According to r2SCANh, rutile MnF2 has a lattice constant a of 4.862 Å and a cell parameter along the c axis of 3.293 Å. In the lab, it shows a = 4.873, c = 3.31 Å (rutile).
At the optB88-vdW level, Ruddlesden-Popper Ba3Zr2S7 in P42/mnm shows a lattice constant a of 7.120 Å and a cell parameter along the c axis of 25.361 Å. In the lab, it shows a = 7.071, c = 25.418 Å (n=2 Ruddlesden-Popper, tetragonal, single crystal, 100 K, single-crystal X-ray diffraction).
According to BLYP, BiCdO2Cl in P21/m (remark: it relaxed far from the starting structure) has a lattice constant a of 6.790 Å, a length of lattice vector b of 4.308 Å, a cell parameter along the c axis of 7.794 Å and a lattice angle β of 89.87 degrees. In the lab, it shows a = 7.588, b = 4.14, c = 6.059 Å (293 K, powder X-ray diffraction, on the paper's own axes).
At the vdW-DF3-opt2 level, B20 MnSi shows a lattice constant a of 4.499 Å. Measurements on it find a = 4.558 Å (B20, powder, 298 K, XRD Rietveld refinement).
At the DFT (PBE) level, SbTeI in C2/m shows a lattice constant a of 15.063 Å, a length of lattice vector b of 4.301 Å, a cell parameter along the c axis of 9.827 Å and a lattice angle β of 131.48 degrees. Experimentally, it has a = 13.698, b = 4.229, c = 9.191 Å (monoclinic, single crystal, single-crystal XRD, on the paper's own axes).
According to DFT-LDA, CaTiSiO5 in C2/c has a lattice constant a of 6.478 Å, a length of lattice vector b of 8.597 Å, a cell parameter along the c axis of 6.956 Å and a lattice angle β of 113.71 degrees.
According to optB86b-vdW, CdI2-type MnI2 has a lattice constant a of 4.095 Å and a cell parameter along the c axis of 6.765 Å. In experiments on it, a = 4.16 Å.
At the optB86b-vdW level, inverse spinel Fe2TiO4 in Imma shows a lattice constant a of 5.814 Å, a length of lattice vector b of 5.990 Å and a cell parameter along the c axis of 8.498 Å.
According to DFT-LDA, karrooite (MgTi2O5) in Cmcm has a lattice constant a of 3.695 Å, a length of lattice vector b of 9.613 Å and a cell parameter along the c axis of 9.877 Å. In experiments on it, a = 3.745, b = 9.728, c = 9.99 Å (diffraction, on the paper's own axes).
According to AM05, Sc5Ga3 in P63/mcm has a lattice constant a of 8.026 Å and a cell parameter along the c axis of 5.851 Å. Experimentally, it has a = 8.067, c = 6.036 Å (Si3Mn5 type).
According to revPBE, rock-salt TmAs has a lattice constant a of 5.779 Å. As measured, it has a = 5.711 Å (NaCl type).
According to r2SCAN+D3, CoTa2O6 in P42/mnm has a lattice constant a of 4.745 Å and a cell parameter along the c axis of 9.177 Å. Experiment gives CoTa2O6 (P42/mnm) a = 4.736, c = 9.171 Å (trirutile).
At the DFT-LDA level, hexagonal LaBr3 shows a lattice constant a of 7.793 Å and a cell parameter along the c axis of 4.418 Å. Measurements on it find a = 7.97, c = 4.51 Å (Y(OH)3 type).
At the revPBE+D3 level, eta-TiNi3 shows a lattice constant a of 5.013 Å and a cell parameter along the c axis of 8.181 Å. When it is measured, a = 5.093, c = 8.32 Å (DO24).
At the HSEsol level, NdTe2 in P4/nmm shows a lattice constant a of 4.436 Å and a cell parameter along the c axis of 9.036 Å. As measured, NdTe2 (P4/nmm) has a = 4.377, c = 9.06 Å (Cu2Sb type).
At the r2SCANh level, scheelite-type HfGeO4 shows a lattice constant a of 4.844 Å and a cell parameter along the c axis of 10.491 Å. As measured, it has a = 4.85, c = 10.5 Å (scheelite).